DFT results

MgCsSb in No. 129 / PBEsol on HSE06 bands + spin-orbit coupling / isotropically averaged electron mobility μ$_e$ at room temperature: 128.4 cm²/Vs / basal-plane electron mobility at room temperature: 169.3 cm²/Vs / μ$_e$,∥c (300 K): 46.53 cm²/Vs / directionally averaged hole mobility at room temperature: 53.50 cm²/Vs / μ$_h$ in the basal plane at room temperature: 73.22 cm²/Vs / hole mobility along the c axis at room temperature: 14.06 cm²/Vs
NbGaBa$_2$O$_6$ in No. 225, +3% equibiaxial strain in (111) / CHGNet 0.3.0 (machine-learned potential) / energy difference ΔE with respect to the unstrained lattice: 19.03 meV/atom / mean in-plane stress (negative in compression): 7.176 GPa
Ga$_2$Li$_2$SeTe$_3$ in No. 5 / r2SCAN / formation energy: -0.82 eV atom⁻¹
SnTi$_2$Ca$_2$SiO$_{10}$ in No. 5 / HSE06 / formation energy: -2.84 eV atom⁻¹
CuNaC$_2$ in No. 123, ε_[100] = +1%, uniaxial / r2SCAN (remark: doubtful) / ε(0): 6.5
AlLa$_5$ in No. 65 / PBEsol (remark: doubtful) / bulk resistivity at room temperature: 140.5 μΩ-cm
CdAg$_2$GeSeTe$_3$ in No. 8, ε_[100] = +2%, uniaxial / optB88-vdW / energy difference ΔE with respect to the unstrained lattice: 1.237 meV/atom / axial stress under uniaxial loading (tensile positive): 0.630 GPa
TeO$_2$ in No. 43 / PBEsol / mean atomic volume: 15.6 Å³ per atom [lab value: TeO2 (P41212): volume 14.66 Å³/atom (diffraction)]
GaInCu$_2$Se$_4$ in No. 82 / r2SCAN / mass per unit volume: 5.173 g cm⁻³ / avg. NN distance r$_{NN}$: 2.331 angstrom / unit-cell parameter a: 5.680 angstrom / c lattice constant: 12.49 angstrom / mean nearest-neighbour (NN) distance of indium for a coordination number of 4: 2.647 angstrom / mean nearest-neighbour (NN) distance of gallium for a coordination number of 4: 2.454 angstrom
weberite Sr$_2$Sb$_2$O$_7$ / HSE06 / calculated band-gap energy: 3.27 eV [lab value: band gap 3.86 eV (powder, UV-vis diffuse reflectance)]
Li$_2$RbSb in No. 166 / MACE-MPA-0+D3(BJ) (machine-learned potential) / Voigt–Reuss–Hill shear modulus: 15.41 GPa / VRH Young's modulus: 37.72 GPa / second-order elastic constant C$_{11}$: 73.24 GPa / second-order elastic constant C$_{12}$: 17.15 GPa / second-order elastic constant C$_{13}$: 5.77 GPa / second-order elastic constant C$_{33}$: 27.70 GPa
In$_6$CdZn$_2$Y$_3$ in No. 12 / SOGGA11 / calculated band-gap energy: 0.00 eV